Task: estimate the r2SCAN meta-GGA result for orthorhombic CSe₂ (Cmce, orthorhombic).
Answer: theoretical band gap 2.65 eV

Task: estimate the r2SCAN meta-GGA result for tetragonal BaPbTe₂ (P4/mmm, tetragonal).
Answer: bulk modulus 35 GPa

Task: estimate the MACE-MPA-0 (machine-learned potential) result for Li2Ba2BiSb (Imma) (-1% biaxial strain in the (001) plane).
Answer: volume 31.6 Å³ per atom

Q: What does r2SCAN meta-GGA give for orthorhombic Ca₂In (Cmcm, orthorhombic) (remark: doubtful: the cell's symmetry or starting geometry may have kept it from a lower structure)?
A: The volume is 33.0 Å³ per atom.
When Ca2In (Pnma) is measured, the volume is 32.53 Å³/atom (diffraction).

Task: estimate the MACE-MPA-0 (machine-learned potential) result for tetragonal HfZr₂NbS₈ (I4/mmm, tetragonal).
Answer: volume 19.9 Å³ per atom

Q: What does MS0 give for rhombohedral Zr₂GaB (R3̄m, rhombohedral) (+1% biaxial strain in the (11-20) plane, other dimensions held)?
A: The density of states within about 0.2 eV of the Fermi level is 0.471 states/eV per atom and the mean Fermi velocity is 4.673 10⁵ m/s.

Task: estimate the r2SCAN meta-GGA result for SnGeSi4N8 (Pm) (-0.5% uniaxial strain along [100]).
Answer: volume 11.6 Å³ per atom

Q: What does PET-OMat-S (machine-learned potential) give for rhombohedral LiAl₂IO₆ (R3, rhombohedral)?
A: The volume is 10.4 Å³ per atom.

Task: estimate the DFT-LDA result for B3 MgTe (-4.5% uniaxial strain along [111]).
Answer: volume 31.9 Å³ per atom
In experiments on unstrained MgTe (P63mc), the volume is 32.42 Å³/atom (diffraction).

Task: estimate the rev-vdW-DF2 result for monoclinic C₆H₄N₂Se (P2₁/c, monoclinic) (at 6 GPa) (remark: doubtful: the result may have an error that comes from the set-up or the analysis).
Answer: mean electron mass 2.97 electron masses

Q: What does r2SCAN meta-GGA give for monoclinic Sn₄Hg₂S₃Te₃ (Pm, monoclinic) (at 1 GPa)?
A: The volume is 29.1 Å³ per atom.

Q: What does SevenNet-0 (machine-learned potential) give for tetragonal Y₂Pt₄ZnGa₃ (P4̄m2, tetragonal)?
A: The lowest optical phonon at the zone centre (negative if imaginary) is 32.44 cm⁻¹.

Task: estimate the r2SCAN meta-GGA result for rhombohedral BiFeO₃ (R3m, rhombohedral).
Answer: largest spin moment on one atom 4.152 μB
When BiFeO3 (R3c) is measured, the ordered moment is 3.8 μB (for Fe, approximate).

Q: What does AM05 give for Cr5Ir (P4/mmm) (+3% biaxial strain in the (001) plane, other dimensions held) (remark: doubtful: the smearing may have much effect on the result)?
A: The spin polarisation near the Fermi level is 19.93 % and the largest spin moment on one atom is 0.985 μB.

Task: estimate the r2SCAN meta-GGA result for tetragonal InBi (I4/m, tetragonal).
Answer: density of states within about 0.2 eV of the Fermi level 0.491 states/eV per atom

Q: What does r2SCAN meta-GGA give for HfTiAu2 (C2/m)?
A: The theoretical band gap is 0.00 eV.

Q: What does DD-r2SCANH give for orthorhombic C₂H₃P (Cmc2₁, orthorhombic)?
A: The theoretical smallest direct gap is 6.375 eV.

Q: What does HSE06 hybrid DFT give for Zr4NbC4 (I4/m) (remark: without LO-TO splitting)?
A: The top optical phonon is 664 cm⁻¹.

Task: estimate the DFT (PBEsol) result for hexagonal Mg₂Sc₂O₅ (P6₃/mmc, hexagonal) (-4.5% uniaxial strain along [1-100]).
Answer: volume 12.0 Å³ per atom

Task: estimate the HSE06+D3 result for orthorhombic N (Immm, orthorhombic) (at 1.5 GPa).
Answer: theoretical band gap 9.13 eV
When N2 (Pa-3) is measured, the optical gap is 8.5 eV (film, 6 K, VUV absorption).

Q: What does DFT-LDA give for orthorhombic CN₆O (Pnma, orthorhombic) (+0.75% biaxial strain in the (001) plane)?
A: The theoretical smallest direct gap is 3.481 eV.

Task: estimate the r2SCAN meta-GGA result for rhombohedral Pb₃Mg₂Se₅ (R3̄m, rhombohedral) (+2% biaxial strain in the (11-20) plane).
Answer: energy relative to the unstrained cell 5.999 meV/atom and mean in-plane stress, positive in tension 1.848 GPa

Task: estimate the r2SCAN meta-GGA result for tetragonal Cu₅Zn₂Ga (I4/mmm, tetragonal) (+3.6% uniaxial strain along [110], other dimensions held).
Answer: mean distance to the nearest neighbour 2.576 Å, shortest distance from Zn to its first shell of neighbours 2.575 Å and longest distance from Zn to its first shell of neighbours 2.763 Å

Task: estimate the DFT (PBEsol) result for rhombohedral Ca₂NbBiO₆ (R3, rhombohedral).
Answer: mean electron mass 1.73 electron masses

Q: What does HSE06 hybrid DFT give for BaLaNiSbO6 (Cm) (at 2 GPa)?
A: The net moment is 0.20 μB per atom.

Q: What does mTASK give for D019 Fe3Ga (P63/mmc) (spins up-up-down)?
A: The theoretical band gap is 0.00 eV.

Q: What does vdW-DF-cx give for orthorhombic BaSrMgS₂I₂ (Cmmm, orthorhombic) (remark: doubtful: it includes the strain energy of another functional's geometry)?
A: The energy relative to the I4mm order is -0.664 meV/atom.

Q: What does DFT (PBEsol) give for monoclinic La₃AsOS₂ (C2/m, monoclinic)?
A: The volume is 24.3 Å³ per atom.

Task: estimate the PET-OMAD-S (machine-learned potential) result for cubic Ag₁₂In₃Au (Im3̄m, cubic).
Answer: volume 17.4 Å³ per atom

Q: What does DFT (PBEsol) give for Cs4CrGeBr12 (R-3m) (-1.5% uniaxial strain along [0001])?
A: The volume is 32.6 Å³ per atom.

Q: What does r2SCAN meta-GGA give for tetragonal Cu₂ZnGaTe₄ (I4̄, tetragonal) (+1% uniaxial strain along [100], other dimensions held)?
A: The density of states within about 0.2 eV of the Fermi level is 0.453 states/eV per atom, the energy relative to the unstrained cell is 0.778 meV/atom and the uniaxial stress, positive in tension is 0.875 GPa.

Q: What does HLE17 give for Ag2VPO6 (C2/m) (-1% biaxial strain in the (100) plane) (remark: doubtful)?
A: The mean electron mass is 4.52 electron masses.